| formula | space group | case | theory | bulk modulus [GPa] | experiment |
|---|---|---|---|---|---|
| Ca3PbSn2 | Cmcm | - | r2SCAN | 40 | - |
| HfCu2P2 | P-3m1 | - | r2SCAN | 141 | - |
| hexagonal neodymia | - | - | r2SCAN | 135 | bulk modulus = 135.6 GPa (A-type hexagonal, 298 K, EDXRD) |
| CaPd2Si2 | I4/mmm, No. 139 | - | r2SCAN | 114 | - |
| SrNi12B6 | R-3m, No. 166 | - | r2SCAN | 186 | - |
| Sm3Ga5HfO14 | P3, No. 143 | - | r2SCAN | 144 | - |
| La2CdSnO6 | P2_1/c, No. 14 | - | r2SCAN | 149 | - |
| ThAgSbO | P4/nmm, No. 129 | - | r2SCAN | 101 | - |
| alpha-magnesium dihydride | P4_2/mnm, No. 136 | - | r2SCAN | 53 | bulk modulus = 45 GPa (TiO2 type) |
| Lu4C3 | I-43d | - | r2SCAN | 100 | - |
| Cs3AuTe2 | R-3c, No. 167 | - | r2SCAN+rVV10 | 13 | - |
| Na2PtH4 | I4/mmm, No. 139 | - | r2SCAN+rVV10 | 28 | - |
| La2AgPaO6 | P63/mmc | - | r2SCAN | 134 | - |
| Sr3CaSi2S8 | P1, No. 1 | - | r2SCAN | 35 | - |
| inverse spinel dizinc stannate | Imma, No. 74 | - | r2SCAN | 164 | Zn2SnO4 (inverse cubic spinel, Fd-3m): bulk modulus = 150 GPa (300 K, high-pressure synchrotron powder XRD) |
| Li4O(O2) | C2/m, No. 12 | - | r2SCAN | 78 | - |
| hexagonal lanthanum(III) oxide | - | - | r2SCAN | 122 | bulk modulus = 113 GPa (powder, high-pressure equation of state) |
| LuZn12 | I4/mmm, No. 139 | - | r2SCAN | 97 | - |
| CaErMg2 | Fm-3m, No. 225 | - | r2SCAN | 37 | - |
| Cs2CdGeTe4 | I-42m, No. 121 | - | r2SCAN+rVV10 | 20 | - |
| Na5PS4I2 | Amm2, No. 38 | - | r2SCAN+rVV10 | 20 | - |
| Th4Si3Te2 | P-6m2, No. 187 | - | r2SCAN | 85 | - |
| AgPO3 (silver(I) metaphosphate) | P2_1/c, No. 14 | without spin polarization | r2SCAN+rVV10 | 28 | - |
| NaPd3Si2 | Imma, No. 74 | - | PBEsol | 123 | - |
| Na2HfO3 (sodium hafnate) | C2/m, No. 12 | - | r2SCAN | 95 | - |
| LiPd2Ga3 | P-3m1, No. 164 | - | r2SCAN | 112 | - |
| ScCuCd | P-62m, No. 189 | - | PBEsol | 93 | - |
| PbHfO3 (lead hafnium oxide) | R3c, No. 161 | - | r2SCAN | 96 | PbHfO3 (orthorhombic perovskite, Pbam): bulk modulus = 142 GPa |
| FrUTaO6 | P2_1, No. 4 | - | r2SCAN | 88 | - |
| BaNiF5 | C2/m | - | r2SCAN+U | 54 | - |
| 2H-LiTaSe2 | P63/mmc | - | r2SCAN | 73 | - |
| LiTaTeO6 | R3, No. 146 | - | r2SCAN | 125 | - |